{"formula": "V2S5", "sg": "P2/m", "case": "at 3 GPa", "observed": "V2S5 (phase not stated) at ambient pressure: density 3 g/cm³ (specific gravity)", "xc": "PBEsol", "lattice constant a [Å]": 4.508, "lattice constant b [Å]": 4.622, "lattice constant c [Å]": 7.075, "density [g/cm³]": 3.125, "mean distance to the nearest neighbour [Å]": 2.155, "mean distance from the V site to its 6 nearest neighbours [Å]": 2.294}
{"formula": "Cu3GeO4", "sg": "No. 8", "case": "at a pressure of 3 GPa", "xc": "rev-vdW-DF2", "lattice constant a [Å]": 5.082, "lattice constant b [Å]": 3.939, "lattice constant c [Å]": 8.789, "density [g/cm³]": 6.391, "mean distance to the nearest neighbour [Å]": 1.937, "shortest distance from Ge to its first shell of neighbours [Å]": 1.943}
{"formula": "PtAl4", "sg": "No. 68", "xc": "PBEsol", "lattice constant a [Å]": 5.452, "lattice constant b [Å]": 11.54, "lattice constant c [Å]": 5.531, "density [g/cm³]": 5.786, "mean distance to the nearest neighbour [Å]": 2.537}
{"formula": "PdNi2", "sg": "No. 15", "case": "under biaxial strain of +1.6% in the (010) plane", "xc": "PBEsol", "lattice constant a [Å]": 4.524, "lattice constant b [Å]": 7.579, "lattice constant c [Å]": 4.530, "density [g/cm³]": 10.19, "mean distance to the nearest neighbour [Å]": 2.476, "shortest distance from Ni to its first shell of neighbours [Å]": 2.460}
{"formula": "cubic ZrC", "observed": "a = 4.696 Å (polycrystal, 97.3% dense, XRD with Si internal standard), density 6.63 g/cm³ (NaCl type, theoretical density)", "xc": "r²SCAN", "lattice constant a [Å]": 4.713, "density [g/cm³]": 6.550, "mean distance to the nearest neighbour [Å]": 2.357, "shortest distance from C to its first shell of neighbours [Å]": 2.357, "longest distance from C to its first shell of neighbours [Å]": 2.357}
{"formula": "MgCu6Zn", "sg": "P4/mmm", "case": "-1.6% biaxial strain in the (110) plane", "xc": "r²SCAN", "lattice constant a [Å]": 3.680, "lattice constant c [Å]": 7.217, "density [g/cm³]": 8.007, "mean distance to the nearest neighbour [Å]": 2.545, "shortest distance from Cu to its first shell of neighbours [Å]": 2.538, "longest distance from Cu to its first shell of neighbours [Å]": 2.639}
{"formula": "SrCoOS", "sg": "No. 47", "xc": "PBE", "lattice constant a [Å]": 3.879, "lattice constant b [Å]": 4.172, "lattice constant c [Å]": 4.556, "density [g/cm³]": 4.383, "mean distance to the nearest neighbour [Å]": 2.251, "shortest distance from S to its first shell of neighbours [Å]": 2.278}
{"formula": "galena (PbS)", "observed": "a = 5.94 Å (295 K, synchrotron X-ray powder diffraction), density 7.597 g/cm³ (galena, at STP)", "xc": "PBE", "lattice constant a [Å]": 6.006, "density [g/cm³]": 7.335, "mean distance to the nearest neighbour [Å]": 3.003}
{"formula": "ScInAlN3", "sg": "No. 8", "case": "under biaxial strain of -2.4% in the (001) plane", "xc": "PBEsol", "lattice constant a [Å]": 15.77, "lattice constant b [Å]": 3.037, "lattice constant c [Å]": 5.571, "density [g/cm³]": 5.984, "mean distance to the nearest neighbour [Å]": 2.086, "shortest distance from N to its first shell of neighbours [Å]": 1.990}
{"formula": "HfMoSi", "sg": "No. 62", "xc": "PBEsol", "lattice constant a [Å]": 6.903, "lattice constant b [Å]": 3.455, "lattice constant c [Å]": 8.136, "density [g/cm³]": 10.36, "mean distance to the nearest neighbour [Å]": 2.566}
{"formula": "CoAgCu2Al6", "sg": "No. 156", "case": "[0001] axis strained uniaxially by -1.6%", "xc": "PBEsol", "lattice constant a [Å]": 4.150, "lattice constant c [Å]": 9.857, "density [g/cm³]": 5.149, "mean distance to the nearest neighbour [Å]": 2.401, "shortest distance from Cu to its first shell of neighbours [Å]": 2.394, "longest distance from Cu to its first shell of neighbours [Å]": 2.841}
{"formula": "GeSiO4", "sg": "No. 173", "xc": "PBE", "lattice constant a [Å]": 5.130, "lattice constant c [Å]": 8.950, "density [g/cm³]": 2.681, "mean distance to the nearest neighbour [Å]": 1.646, "shortest distance from Si to its first shell of neighbours [Å]": 1.615, "longest distance from Si to its first shell of neighbours [Å]": 1.636}